orthorhombic SnGaZnP3 (No. 20) by a calculation of effective masses (r2SCAN on HSE06's structure, without spin-orbit coupling) -> average hole effective mass 0.42 mₑ, conduction-band density of states effective mass 0.17 mₑ, effective electron mass mn* in the direction of lowest mass 0.15 mₑ, maximum directional electron effective mass 0.24 mₑ, splitting between the lowest and next conduction bands at the conduction band minimum 0.11 eV, hole DOS mass 0.95 mₑ
2H-MoSeS (P63mc) by HSE -> calculated bandgap energy 1.43 eV; vs expt.: MoSeS (P3m1): optical gap = 1.78 eV (film, 1 layer, 0 K, photoluminescence of the neutral exciton)